Ag₇Li [Fm3̄m, no. 225]; LDA; heat of formation: -0.1 eV/atom
ordered Ta₀.₈Nb₀.₂C [R3̄m, no. 166]; PET-OMat-S (machine-learned potential); heat of formation: -0.6 eV/atom
ordered Sc₀.₅In₀.₅N [P3̄m1, no. 164]; LDA (remark: doubtful: it includes the strain energy of another functional's geometry); heat of formation: -1.4 eV/atom
Pb₂SnO₆ [C2/m, no. 12]; LDA (remark: doubtful: it includes the strain energy of another functional's geometry); heat of formation: -1.3 eV/atom
V₂WHfSi₄ [Pm, no. 6]; LDA; heat of formation: -0.4 eV/atom
Au₆Cs₄S₅ [P31m, no. 157]; GGA-PBEsol; heat of formation: -0.6 eV/atom
Na₃SbO₃ [I4̄3m, no. 217]; LDA (remark: doubtful: it includes the strain energy of another functional's geometry); heat of formation: -1.8 eV/atom
Co₂₁Pt₂B₆ [Fm3̄m, no. 225]; GGA-PBE; heat of formation: -0.2 eV/atom
CdPbSeTe [R3m, no. 160]; PET-OMat-S (machine-learned potential) (remark: doubtful: it includes the strain energy of another functional's geometry); heat of formation: -0.3 eV/atom
HfSi₅N₈ [I4̄, no. 82]; PET-OMat-S (machine-learned potential); heat of formation: -1.0 eV/atom
Ga2TeSe [P3m1]; r²SCAN (remark: doubtful: it includes the strain energy of another functional's geometry); heat of formation: -0.5 eV/atom
TaAl [Cmmm]; WC; heat of formation: -0.2 eV/atom [measured: TaAl (phase not stated): formation enthalpy = -19.2 kcal/mol, or -0.416 eV/atom (298 K)]
AlInO₃ [C2/m, no. 12]; MACE-MPA-0 (machine-learned potential); heat of formation: -2.4 eV/atom
ordered In₁.₅Ga₀.₅O₃ [R3̄, no. 148], R-3 order with 12% unlike pairs; MACE-MPA-0 (machine-learned potential); heat of formation: -1.8 eV/atom
Sn₂In₂Co₄La₃ [Immm, no. 71]; GGA-PBE; heat of formation: -0.2 eV/atom
FeHgBaAs₂ [F222, no. 22]; r²SCAN (remark: doubtful: it includes the strain energy of another functional's geometry); heat of formation: -0.4 eV/atom
CSi₅ [C2/m, no. 12]; PET-OMat-S (machine-learned potential); heat of formation: 0.1 eV/atom
VZrHfSe₆ [P3m1, no. 156]; BLYP (remark: doubtful: it includes the strain energy of another functional's geometry); heat of formation: -0.8 eV/atom
L12 Pt3Ni [Pm-3m]; PET-OMat-S (machine-learned potential) (remark: not the ground state); heat of formation: -0.1 eV/atom
defect chalcopyrite Ga₂CdSe₄ [I4̄, no. 82]; PBE+D3 (remark: doubtful: it includes the strain energy of another functional's geometry); heat of formation: -0.7 eV/atom
Co₁₆V₆Ge₇ [Fm3̄m, no. 225]; GGA-PBE; heat of formation: -0.1 eV/atom
AlInYN₃ [C2/m, no. 12]; PBE+D2 (remark: doubtful: it includes the strain energy of another functional's geometry); heat of formation: -0.8 eV/atom
CdZnSn4O10 [Amm2]; LAK (remark: doubtful: it includes the strain energy of another functional's geometry); heat of formation: -1.8 eV/atom
TiMoW₂Si₅ [Cm, no. 8]; r²SCAN; heat of formation: -0.3 eV/atom
ErCr3B3C [Cmcm]; GGA-PBE; heat of formation: 0.0 eV/atom
SnTiPb₂O₆ [P4/mmm, no. 123]; GGA-PBE (remark: doubtful: it includes the strain energy of another functional's geometry); heat of formation: -1.8 eV/atom
PtNi [R3̄m, no. 166]; GGA-PBEsol; heat of formation: 0.0 eV/atom [measured: PtNi (P4/mmm): formation enthalpy = -19 kJ/mol (298 K, calorimetry)]
ordered GeS₀.₅Se₀.₅ [Pmn2₁, no. 31]; r²SCAN (remark: doubtful: it includes the strain energy of another functional's geometry); heat of formation: -0.2 eV/atom
TiTaVC₃ [P3m1, no. 156]; GGA-PBE (remark: doubtful: it includes the strain energy of another functional's geometry); heat of formation: -0.7 eV/atom
MoW₂ [I4/mmm, no. 139]; PET-OMat-S (machine-learned potential); heat of formation: 0.0 eV/atom
Sc₅YN₆ [P3̄m1, no. 164]; MACE-MPA-0 (machine-learned potential); heat of formation: -1.9 eV/atom
TiZrCa₂O₆ [P4/mmm, no. 123]; GGA-PBE; heat of formation: -3.1 eV/atom